Calculated properties

Crystal	Space group	Functional	Remark	K_0 [GPa]	measured
Fe4MnPd3	P4/mmm, #123	PET-OMat-S (machine-learned potential)	-	173	-
MgIrRuMnC	Pmmm	DFT-HSE06	not the ground state	191	-
Nb11Ta	Cmmm	DFT-PBEsol	-	184	-
LaCr2AlO6	R3, #146	DFT-PBEsol	not the ground state	194	-
La6BiSbSe6	Cm, #8	MACE-MPA-0 (machine-learned potential)	-	34	-
V3Cr3RhGa	R3, #146	PET-OMat-S (machine-learned potential)	-	194	-
LiHfRhGe	F-43m	DFT (LDA)	-	166	-
CMn2	P-3m1	DFT-PBEsol	-	196	-
SrCaIr2O6	C2/m, #12	SevenNet-0 (machine-learned potential)	-	137	-
Ru2CuAl6	C2/c, #15	MACE-MPA-0 (machine-learned potential)	-	103	-
Sc2InS	R3m, #160	MACE-MPA-0 (machine-learned potential)	-	67	-
CsCl-type AgLa	-	DFT-PBEsol	-	57	bulk modulus = 48.9 GPa (270 K, from measured elastic constants)